Simulation summary

[DFT-r2SCAN] hexagonal Al3Pd2Sm(20-21) (P6/mmm): γ_surf = 1.58 J m-2
[r²SCAN+rVV10] monoclinic F2OTe (P2_1): cell volume per atom = 14.6 Å³ per atom; vs measured: volume = 15.07 Å³/atom (diffraction)
[r²SCAN+rVV10] Y6C2N (C2/m): maximum local magnetic moment = 0.04 μB, magnetisation μ0M = 0.06 T, magnitude of the spin polarization at the Fermi level = 5 %
[DFT-r2SCAN] orthorhombic Au3Ca2Sb (Pmm2): net magnetization = 0.00 Bohr magnetons per atom
[r²SCAN, against HSE06's band edges] tetragonal Cu2HgSnTe4 (I-42m), C_i defect: donor ionisation energy (EC − ED) = 0.30 eV
[r²SCAN+rVV10] CdCl2 (R-3m): cell volume per atom = 24.7 Å³ per atom; vs measured: volume = 24.94 Å³/atom (diffraction)
[DFT-r2SCAN] TaSiAs (P4/nmm), (100) surface: adsorption energy of intact H2 (r²SCAN) = -0.45 eV
[DFT-r2SCAN] GdTiSbO6 (Pna21) (remark: the magnetic order is undecided): maximum local magnetic moment = 6.88 μB, magnetisation μ0M = 0.00 T, energy by which FM order is favored over the best competing order = -1 meV per magnetic atom